Calculated properties

Within PBE+D3(BJ), VSn2S3Se3 [P3m1] is found to have an average volume per atom of 22 Å³/atom.
Within MS2, rock-salt VN [Fm-3m] is found to have an average volume per atom of 9 Å³/atom. When it is measured, the volume is 8.79 Å³/atom (diffraction).